DFT results

r²SCAN gives orthorhombic CrRh₆Al₅ (Immm, orthorhombic) a Fermi-level density of states of 0.33 per eV per atom.
r²SCAN predicts that cubic zinc disulfide (ZnS₂) (Pa-3, cubic) has a shear modulus μ of 40.9 GPa, a Young's modulus of elasticity of 105 GPa, a Poisson ratio of 0.28, a crystallographic density D_x of 4.09 g/cc, an incompressibility K of 80.8 GPa and a universal anisotropy factor A_U of 0.55.
r²SCAN predicts that PdAsSe (P21/c) has an avg. Im ε_inter for λ from 800 to 2500 nm of 28.
r²SCAN gives NiRhGe2 (Pmn21) a mean Bader atomic volume of nickel of 12.1 Å3, a mean Bader atomic volume of rhodium of 16.5 Å3 and a mean Bader atomic volume of germanium of 14.3 Å3.
r²SCAN gives monoclinic NaMnHfS₃ (P2₁/m, monoclinic) a distance between the nearest manganese and sulfur atoms of 2.31 angstrom, a distance between the nearest hafnium and sulfur atoms of 2.55 angstrom and a distance between the nearest sodium and sulfur atoms of 2.87 angstrom.
r²SCAN gives tetragonal Zr₃AuIn₂ (P4/mmm, tetragonal) an occupation n_4d per Zr atom of 3.1, an occupied Zr 4d band centre relative to E_F of -1.74 eV, an occupation n_5d per Au atom of 9.5, an occupied Au 5d band centre relative to E_F of -5.20 eV, an occupation n_5s per In atom of 1.1 and an occupied In 5s band centre relative to E_F of -6.18 eV.
r²SCAN predicts that tetragonal Ca₂Ni₃PtP₄ (P-4m2, tetragonal) has a distance between the nearest nickel and phosphorus atoms of 2.25 angstrom, a distance between the nearest platinum and phosphorus atoms of 2.41 angstrom and a distance between the nearest calcium and phosphorus atoms of 3.01 angstrom.
r²SCAN gives orthorhombic Sr₃Au₈Sn₃ (Pnnm, orthorhombic) an occupation n_5d per Au atom of 9.8, an occupied Au 5d band centre relative to E_F of -4.59 eV, an occupation n_5s per Sn atom of 1.6, an occupied Sn 5s band centre relative to E_F of -7.65 eV, an occupation n_5p per Sn atom of 3.3 and an occupied Sn 5p band centre relative to E_F of -3.07 eV.
r²SCAN predicts that K2MnRh2S6 (C2/m) has a potassium electric field gradient (V_zz) of -2.71 ×10²¹ V/m², an electric field gradient asymmetry η at the potassium nucleus of 0.09, an abs(C_Q) for K of 3.95 MHz, a maximum potassium nuclear quadrupole resonance (NQR) frequency of 1.98 MHz, a manganese electric field gradient (V_zz) of 1.89 ×10²¹ V/m² and an electric field gradient asymmetry η at the manganese nucleus of 0.19.
r²SCAN+U gives monoclinic PbFeP₂O₇ (P2₁/c, monoclinic) a conduction-band density-of-states effective mass of 14 m_e, an effective conduction band density of states (300 K) of 1.4e+21 cm⁻³, an energy offset of the next same-spin conduction band of 0.00 eV, an effective hole mass for density of states calculations of 27 m_e, an effective density of states in the valence band at 300 K of 3.5e+21 cm⁻³ and a spacing between the uppermost valence band and the next one of like spin of 0.00 eV.
r²SCAN predicts that triclinic CrTiO₄(SO₄) (P1, triclinic) has an average Bader charge of Cr of 2.23 e, an average Bader charge of Ti of 2.43 e, an average Bader charge of S of 4.10 e and an average Bader charge of O of -1.09 e.
r²SCAN predicts that YCu2Zn5 (Immm) has an ω_p of 6.45 eV, a Fermi-surface rms average of v_F of 8.12 ×10⁵ m/s, an interconnect figure of merit ρλ of 9.99 ×10⁻¹⁶ Ω m², a ħω_p,min of 5.58 eV, an ω_p,max of 6.96 eV and a product of bulk resistivity and mean free path (ρ_0λ) along the optimal axis of 8.77 ×10⁻¹⁶ Ω m².
r²SCAN+SOC predicts that orthorhombic Y₂Se₂S (Cmcm, orthorhombic) has a spin-splitting energy ΔE (VB) of 0.00 meV, a linear spin-splitting coefficient for holes of 0.00 eV Å, a spin-orbit-induced spin splitting in the conduction band of 0.00 meV and a spin-splitting strength α in the conduction band of 0.00 eV Å.
r²SCAN predicts that TbMn6Sn6 (P6/mmm) (remark: 4f levels left out) has a calculated band gap including spin-orbit coupling of 0.00 eV.
r²SCAN predicts that orthorhombic InNbTeO₅(TeO₃) (Pca2₁, orthorhombic) has a cell volume per atom of 13 A^3/atom. Measurements on it find a volume of 13.19 Å³/atom (298 K, diffraction).
HSE gives tetragonal La₂Pt₄GaSb₃ (P-4m2, tetragonal) a calculated band gap including spin-orbit coupling of 0.00 eV.